Computed values

HSE06 run on C4Si (R3m), -1.2% uniaxial strain along [0001] finished: calculated band gap = 2.55 eV
PET-OMAD-S (machine-learned potential) run on K2MoO4 (Fd-3m) finished: atomic volume = 17.3 Å³ per atom; vs observed: K2MoO4 (C2/m): volume = 18.21 Å³/atom (diffraction)
r2SCAN+rVV10 run on Tl4SrBaS4 (P2/m) finished: atomic volume = 29.9 Å³ per atom
GW (G₀W₀@PBE) run on HgMgSeTe (Pmm2) finished: calculated lowest direct band-gap energy E_dir = 0.987 eV
PET-OMat-S (machine-learned potential) run on Al2Ir4WMo (P4/mmm) finished: lowest Γ-point phonon frequency excluding acoustic modes (imaginary reported as negative) = 107.0 cm⁻¹
LDA run on Ag4ZrHf (Immm), in the HfZrZn4 lattice finished: DOS within ~0.2 eV of EF = 0.598 states/eV per atom
PET-MAD-S 1.6 (machine-learned potential) run on Cu2AuGeTe4 (I-42m), biaxially strained by +1% in the (001) plane finished: atomic volume = 27.7 Å³ per atom
mBEEF run on C4H16Cl6N2Pt (Immm) (remark: doubtful) finished: electron effective mass = 1.71 m0
PET-OMat-S (machine-learned potential) run on Al2CoRh (P4/mmm), P4/mmm atomic arrangement with 67% mixed pairs finished: vt (polycrystal) = 3.551 km s⁻¹, Debye temperature from elastic constants = 506.2 K
HSE06 run on Al2InScN4 (Cmmm), pressure: 6 GPa finished: atomic volume = 10.1 Å³ per atom
rVV10 run on Pt3TaS3Se5 (P3m1) finished: elastic tensor component C33 = 36.76 GPa, elastic tensor component C44 = 18.84 GPa, Poisson's ratio (Voigt–Reuss–Hill average) = 0.257
r²SCAN run on Ti6O (P-31c), biaxially strained by -2% in the (0001) plane finished: unit-cell edge length a = 5.007 Å, lattice constant c = 9.569 Å, crystallographic density Dx = 4.847 g/cm³, mean distance to the closest neighbouring atom = 2.078 Å, shortest O nearest-neighbour distance = 2.078 Å, longest center-to-vertex distance in the O coordination polyhedron = 2.078 Å; vs observed: unstrained Ti6O (P-31c): a = 5.14, c = 9.48 Å (diffraction)
r2SCAN+D3(BJ) run on TiCu2Te3 (P21/m), in the Cu2ZrTe3 lattice finished: mean distance to the closest neighbouring atom = 2.603 Å, avg. NN distance at the Ti site (10 neighbors) = 2.892 Å
WC run on FeAlGe (P42/mmc) finished: calculated band gap = 0.00 eV
SevenNet-0 (machine-learned potential) run on NiFePt2 (Imm2) finished: atomic volume = 13.3 Å³ per atom
PET-OMat-S (machine-learned potential) run on Mg3Y3Au2Cu (P-62m), +2.4% biaxial strain in the (11-20) plane finished: elastic strain energy = 5.556 meV atom⁻¹, mean in-plane stress σ∥ (positive = tensile) = 1.632 GPa